First-principles data

1. ordered W0.75Mo0.25Se2 (Imm2, #44), (001) plane strained biaxially by -0.5%: PBE+D3(BJ) (remark: doubtful) electron effective mass 0.47 m₀
2. GeSc2Se2Te2 (I-4m2), +1.5% biaxial strain in the (001) plane: MACE-MPA-0 (machine-learned potential) E_strained − E_unstrained 4.846 meV/atom, half-trace of the in-plane stress tensor (compression negative) 1.872 GPa
3. WMoO6 (P4/n), +1.5% biaxial strain in the (001) plane: PBE average volume per atom 14.5 A^3/atom
4. MgZn5STe5 (P3m1, #156): LDA average volume per atom 26.3 A^3/atom
5. ordered Sc0.5In0.5N (P-3m1, #164): PET-OMat-S (machine-learned potential) polycrystalline shear modulus in the Voigt-Reuss-Hill approximation 111.1 GPa, VRH-averaged elastic modulus E 275.6 GPa, stiffness matrix element C11 346.3 GPa, stiffness matrix element C12 101.6 GPa, stiffness matrix element C13 86.34 GPa, stiffness matrix element C33 350.7 GPa
6. ordered W0.5Mo0.5Se0.75S0.25Te, 2D sheet: HSE06@PBE (remark: doubtful) CBM depth below vacuum 3.89 eV
7. ordered Mg0.5Zn0.5O (P3m1, #156), biaxially strained by +3% in the (0001) plane, cell otherwise fixed: PBE+D3(BJ) theoretical bandgap 1.66 eV [experimental value: Mg0.5Zn0.5O (alloy): band gap = 4.5 eV (film, metastable solid solution)]
8. rocksalt CsF (Fm-3m, #225): optB86b-vdW average volume per atom 26.8 A^3/atom [experimental value: volume = 27.11 Å³/atom (diffraction)]
9. Tl2CrMnCl6 (P4/mmm, #123): RPBE DOS within ~0.2 eV of E_F 0.092 states/eV per atom, spin polarization P close to the Fermi level 99.12 %, largest single-site spin moment (m_max) 4.445 μ_B
10. ordered InAl0.5Ga0.5O3 (R3, #146), at 9 GPa: PBEsol harmonic average of the effective mass of holes over crystal directions 1.647 m₀
11. AlPO4 (I-4, #82), (001) plane strained biaxially by -0.75%: PBEsol lowest q = 0 optical phonon frequency ν_opt (minus sign if imaginary) 121.1 cm^-1
12. Ge5Si9 (R3m, #160): revTPSS theoretical min. direct gap 0.904 eV
13. rocksalt TaC: PBE (remark: without LO-TO splitting) ω_max(Γ) 538 cm^-1
14. Ta2CrC3 (Immm): SevenNet-0 (machine-learned potential) lowest q = 0 optical phonon frequency ν_opt (minus sign if imaginary) 82.51 cm^-1
15. ordered Ga0.5Al0.5As0.5Sb0.5 (Pmm2, #25): PBE bulk modulus 53 GPa
16. Zr2NiZnAl2 (C2/m, #12), biaxially strained by -3% in the (001) plane, cell otherwise fixed: PBE DOS within ~0.2 eV of E_F 0.664 states/eV per atom, E_strained − E_unstrained 27.87 meV/atom, half-trace of the in-plane stress tensor (compression negative) -9.530 GPa